Within r²SCAN+rVV10, Rb2CoO2 [I4/mmm] (remark: the magnetic order is undecided) is found to have a largest atomic moment of 2.21 μB, a magnetisation of 0.00 T and a lead of parallel spins over the best other order of -0.4 meV per magnetic atom.
La4Ni3O12 [R-3] was studied in r²SCAN+U (remark: the magnetic order is undecided), where its largest atomic moment equals 0.55 μB, its magnetisation equals 0.00 T and its lead of parallel spins over the best other order equals 1 meV per magnetic atom.
BiCu2F7 [C2/c] was studied in DFT-r2SCAN, where its largest atomic moment equals 0.76 μB, its magnetisation equals 0.00 T and its lead of parallel spins over the best other order equals -13.7 meV per magnetic atom.
Within r²SCAN+U, Sr2Pb2CuFeO6 [Pnc2] is found to have a largest atomic moment of 3.87 μB, a magnetisation of 0.00 T and a lead of parallel spins over the best other order of -215 meV per magnetic atom.
Fe3Co8Ga [Immm] was studied in DFT-PBE, where its largest atomic moment equals 2.70 μB, its magnetisation equals 1.79 T, its size of the spin polarisation at Fermi level equals 69 % and its lead of parallel spins over the best other order equals 104 meV per magnetic atom.
Cr3Ni3SiP2 [P-62m] was studied in DFT-r2SCAN, where its largest atomic moment equals 2.91 μB, its magnetisation equals 1.02 T, its size of the spin polarisation at Fermi level equals 29 % and its lead of parallel spins over the best other order equals 24.7 meV per magnetic atom.
Within DFT-r2SCAN, TiFeSi [P-62m] is found to have a largest atomic moment of 2.00 μB, a magnetisation of 0.00 T and a size of the spin polarisation at Fermi level of 0.0 %.
Within DFT-PBEsol, Ti2FeRuB2 [Pmn2_1] is found to have a largest atomic moment of 0.91 μB, a magnetisation of 0.00 T, a size of the spin polarisation at Fermi level of 0.0 % and a lead of parallel spins over the best other order of -7 meV per magnetic atom.
Within r²SCAN+U, Ag2V2F15 [P-1] (remark: the magnetic order is undecided) is found to have a largest atomic moment of 0.58 μB, a magnetisation of 0.04 T and a lead of parallel spins over the best other order of 0.0 meV per magnetic atom.
Within DFT-r2SCAN, K2NbI4F2 [I4/mmm] is found to have a largest atomic moment of 0.39 μB, a magnetisation of 0.00 T and a lead of parallel spins over the best other order of -5 meV per magnetic atom.
Within r²SCAN+U+rVV10, CsFeBr4 [Pnma] is found to have a largest atomic moment of 3.89 μB, a magnetisation of 0.00 T and a lead of parallel spins over the best other order of -11 meV per magnetic atom.
When VPt3 (Pm-3m) is measured, the saturation moment per atom is 0.025 μB (4.2 K, high-field magnetization to 150 kOe). When VPt3 (phase not stated) is measured, the ordered moment is 1 μB (for V, 1.7 K, atomically ordered). Within DFT-r2SCAN, Cu3Au-type VPt3 is found to have a largest atomic moment of 1.69 μB, a magnetisation of 0.27 T, a size of the spin polarisation at Fermi level of 62 % and a lead of parallel spins over the best other order of 41 meV per magnetic atom.